Simulation summary

When ordered HfS0.5Se1.5 (P3m1) is calculated with PET-MAD-S 1.6+D3(BJ) (machine-learned potential) (remark: without LO-TO splitting), the highest-frequency Γ mode without LO–TO splitting is 301 1/cm.
We ran PBE+D3(BJ) on Ag2Bi (P6/mmm) (remark: without LO-TO splitting) and found that its highest-frequency Γ mode without LO–TO splitting is 137 1/cm.
When TiSi (Cmmm) (-1.5% biaxial strain in the (001) plane) is calculated with DFT (LDA) (remark: without LO-TO splitting), the highest-frequency Γ mode without LO–TO splitting is 370 1/cm.
When B2 AlNi (Pm-3m) is calculated with CHGNet 0.3.0 (machine-learned potential) (remark: without LO-TO splitting), the highest-frequency Γ mode without LO–TO splitting is 145 1/cm.
We ran rev-vdW-DF2 on B2 W0.5Mo0.5 (remark: without LO-TO splitting) and found that its highest-frequency Γ mode without LO–TO splitting is 183 1/cm.
We ran DFT-PBEsol on Cd2SSe (P-4m2) (+3% biaxial strain in the (001) plane, other dimensions held) (remark: without LO-TO splitting) and found that its highest-frequency Γ mode without LO–TO splitting is 226 1/cm.
We ran DFT-PBEsol on ordered CdS0.6Se0.4 (R3m) (-1% (0001) biaxial strain) (remark: without LO-TO splitting) and found that its highest-frequency Γ mode without LO–TO splitting is 293 1/cm.
When MgY (Pm-3m) (constrained to the YZn lattice) is calculated with PET-OMAD-S (machine-learned potential) (remark: without LO-TO splitting), the highest-frequency Γ mode without LO–TO splitting is 294 1/cm.
When chalcopyrite CuGaSe2 (I-42d) (at 4 GPa) is calculated with DFT-PBE (remark: without LO-TO splitting), the highest-frequency Γ mode without LO–TO splitting is 252 1/cm. As measured, CuGaSe2 (I-42d) at ambient pressure has a highest zone-centre phonon of 257 cm⁻¹ (polarised infrared reflectivity).
We ran MACE-MPA-0 (machine-learned potential) on Al5InN5P (P3m1) (remark: without LO-TO splitting) and found that its highest-frequency Γ mode without LO–TO splitting is 790 1/cm.
We ran SevenNet-0 (machine-learned potential) on Co3Cu2Pt (Cmmm) (remark: without LO-TO splitting) and found that its highest-frequency Γ mode without LO–TO splitting is 227 1/cm.
When GeN2Zn (R3m) (+0.8% (0001) biaxial strain) is calculated with PET-OMAD-S (machine-learned potential) (remark: without LO-TO splitting), the highest-frequency Γ mode without LO–TO splitting is 756 1/cm. Experiment gives unstrained GeN2Zn (Pna21) a highest zone-centre phonon of 785.9 cm⁻¹ (single crystal, polarized micro-Raman).
We ran DFT-PBE on zinc-blende TeZn (remark: without LO-TO splitting) and found that its highest-frequency Γ mode without LO–TO splitting is 168 1/cm. Experiment gives TeZn (F-43m) a highest zone-centre phonon of 176.8 cm⁻¹ (inelastic neutron scattering at room temperature).
We ran PET-OMAD-S (machine-learned potential) on Na5Cl4I (P4/mmm) (remark: without LO-TO splitting) and found that its highest-frequency Γ mode without LO–TO splitting is 241 1/cm.
We ran DFT-PBEsol on Al2NP (P3m1) (+6.75% [0001]/[1-100] shear strain) (remark: without LO-TO splitting) and found that its highest-frequency Γ mode without LO–TO splitting is 645 1/cm.
When Ba2O6SnZr (P4/mmm) (-1.2% (001) biaxial strain) is calculated with DFT-PBEsol (remark: without LO-TO splitting), the highest-frequency Γ mode without LO–TO splitting is 697 1/cm.
When Hf2Se6Zr (P-31m) (P = 6 GPa) is calculated with PBE+D3(BJ) (remark: without LO-TO splitting), the highest-frequency Γ mode without LO–TO splitting is 256 1/cm.
We ran DFT-PBEsol on AgLiO6Ta2 (R3) (remark: without LO-TO splitting) and found that its highest-frequency Γ mode without LO–TO splitting is 903 1/cm.
When zinc-blende AgI (+3% (001) biaxial strain, out-of-plane dimension fixed) is calculated with DFT-PBE (remark: without LO-TO splitting), the highest-frequency Γ mode without LO–TO splitting is 75 1/cm. In experiments on AgI (P63mc), the highest zone-centre phonon is 112 cm⁻¹ (nanostructure, Raman scattering).
When AlBP2 (R3m) is calculated with MACE-MPA-0 (machine-learned potential) (remark: without LO-TO splitting), the highest-frequency Γ mode without LO–TO splitting is 509 1/cm.
We ran DFT-PBE on ClLi (P6_3/mmc) (remark: without LO-TO splitting) and found that its highest-frequency Γ mode without LO–TO splitting is 435 1/cm. In the lab, ClLi (Fm-3m) shows a highest zone-centre phonon of 201 cm⁻¹ (film, far-infrared transmission).
We ran MACE-MPA-0 (machine-learned potential) on ordered PtGe0.5Si0.5 (Pmc2_1) (remark: without LO-TO splitting) and found that its highest-frequency Γ mode without LO–TO splitting is 358 1/cm.
When SiW (P-6m2) is calculated with AM05 (remark: without LO-TO splitting), the highest-frequency Γ mode without LO–TO splitting is 417 1/cm.
We ran MACE-MPA-0 (machine-learned potential) on KScO2 (R-3m) (-0.8% biaxial strain in the (0001) plane) (remark: without LO-TO splitting) and found that its highest-frequency Γ mode without LO–TO splitting is 507 1/cm.
We ran vdW-DF-cx on BiO4V (Cmmm) (remark: without LO-TO splitting) and found that its highest-frequency Γ mode without LO–TO splitting is 708 1/cm. Experiment gives BiO4V (C2/c) a highest zone-centre phonon of 820 cm⁻¹ (powder, symmetric V-O stretching, Raman-active modes only, Raman spectroscopy).
When Rb2AuInBr6 (Fm-3m) is calculated with PET-OMAD-S (machine-learned potential) (remark: without LO-TO splitting), the highest-frequency Γ mode without LO–TO splitting is 169 1/cm.
When Zn2C (Fm-3m) is calculated with DFT-PBEsol (remark: without LO-TO splitting), the highest-frequency Γ mode without LO–TO splitting is 272 1/cm.
When Co2Th (Fd-3m) is calculated with DFT-r2SCAN (remark: without LO-TO splitting), the highest-frequency Γ mode without LO–TO splitting is 245 1/cm.
When ZnSiN2 (P3m1) is calculated with PBE+D3 (remark: without LO-TO splitting), the highest-frequency Γ mode without LO–TO splitting is 1002 1/cm.
We ran PBE+D3 on ordered In0.5Ga0.5Se (R3m) (remark: without LO-TO splitting) and found that its highest-frequency Γ mode without LO–TO splitting is 268 1/cm.
When As2K2Pd (Cmcm) is calculated with DFT-PBE (remark: without LO-TO splitting), the highest-frequency Γ mode without LO–TO splitting is 276 1/cm.
When CMoTiZr (P-6m2) is calculated with PET-OMat-S (machine-learned potential) (remark: without LO-TO splitting), the highest-frequency Γ mode without LO–TO splitting is 585 1/cm.